Computed values

With DFT-PBE, we obtain for GeSi7C8 in P3m1, #156 (-0.75% uniaxial strain along [0001]) an average volume per atom of 10.6 Å3/atom. Calculations on cubic spinel Rh2CuO4 (+1% biaxial strain in the (001) plane) with DFT-PBEsol yield an average volume per atom of 11.0 Å3/atom. In the lab, unstrained Rh2CuO4 (I41/amd) shows a volume of 10.76 Å³/atom (295 K, diffraction). Calculations on Ni3Sb in Pmmn, #59 (+2% uniaxial strain along [001]) with PET-OMAD-S (machine-learned potential) yield an average volume per atom of 12.5 Å3/atom. As measured, unstrained Ni3Sb (Pmmn) has a volume of 13.02 Å³/atom (diffraction). With DFT-PBE, we obtain for Ni3PtGe4 in Pm, #6 (+3% biaxial strain in the (001) plane) an average volume per atom of 14.9 Å3/atom.